DFT results

Formula, Symmetry, System, Theory, Calculated band-gap energy [eV], lab value
ordered VCoSi0.25Ge0.75, P-43m, at p = 4 GPa, evGW0@PBEsol, 1.0, -
GeSiC2, R3m, +2.4% shear strain between [1-100] and [0001], LAK, 0.8, -
ordered MgSn0.5Si0.5N2, I-42m, at p = 20 GPa, PBE0, 4.1, -
WAl5, R32, -, SCAN, 0.0, -
MgIr3, Imm2, at p = 6 GPa, HISS+SOC, 0.0, -
LaBrI2, Cmcm, +3% equibiaxial strain in (010), HSE06+D3, 3.5, -
AuAsTe4, C2/m, -, WC, 0.0, -
YWO4, Cmmm, -2% equibiaxial strain in (001), LAK, 0.0, -
Cu3AuAl4, P4/mmm, -, r2SCAN+SOC, 0.0, -
Al7P2As3Sb2, R3m, +3% equibiaxial strain in (10-10), PBE0-1/3, 1.8, -
LaPtBi2, P4/nmm, -, HSE06, 0.0, -
ThSi2-type YSi2, I41/amd, +1% biaxial strain in the (001) plane, PBEsol, 0.0, "unstrained YSi2 (phase not stated): band gap 0 eV (metallic, no gap)"
ordered Cd0.4Zn0.6O, Cm, "uniaxial ε_[100] = +2.4%, ε⊥ = 0", HSE06, 1.6, "Cd0.4Zn0.6O (alloy, wurtzite, P63mc): optical gap 2.95 eV (direct, electrodeposited polycrystalline film, optical transmission)"
Zr3N4, R-3m, -, vdW-DF-cx, 1.1, "Zr3N4 (cubic (c-Zr3N4), I-43d): band gap 1.6 eV"
LiO, P4_2/mnm, -, RS-DDH, 7.7, "LiO (P63/mmc): optical gap 3.0 eV (powder, 295 K, UV/Vis diffuse reflectance)"
Zr2TiS2Se4, C2/m, -, HSE06+D3(BJ), 0.8, -